Compound, Space group, System, Method, Remark, Highest zone-center phonon [cm-1], observed
hcp Y, P63/mmc, -, PET-OMat-S (machine-learned potential), without LO-TO splitting, 141, -
MnBr2, -, "sheet, on the lattice of MnCl2", r²SCAN, without LO-TO splitting, 255, -
NaNbS2, P63/mmc, -, PBE, without LO-TO splitting, 405, -
defect chalcopyrite CdIn2Te4, I-4, +1.6% uniaxial strain along [001], r²SCAN, without LO-TO splitting, 172, unstrained CdIn2Te4 (I-42m): highest zone-centre phonon 169 cm⁻¹ (infrared reflectivity)
TiZrS2Se2, P3m1, (0001)-plane biaxial strain: -4.5%, MACE-MPA-0+D3(BJ) (machine-learned potential), without LO-TO splitting, 350, -
Hf2ZrTiS8 (hafnium zirconium titanium sulfide), P2/m, under uniaxial strain of +3% in the [010] direction, PBE+D3(BJ), without LO-TO splitting, 335, -
ZnCd3Te4 (zinc cadmium telluride), P-43m, "uniaxial [110] strain of -3.6%, laterally clamped", MACE-MPA-0 (machine-learned potential), without LO-TO splitting, 164, -
ZB gallium(III) arsenide, -, -, GFN1-xTB (tight binding), without LO-TO splitting, 213, highest zone-centre phonon 268.2 cm⁻¹ (far-infrared ellipsometry)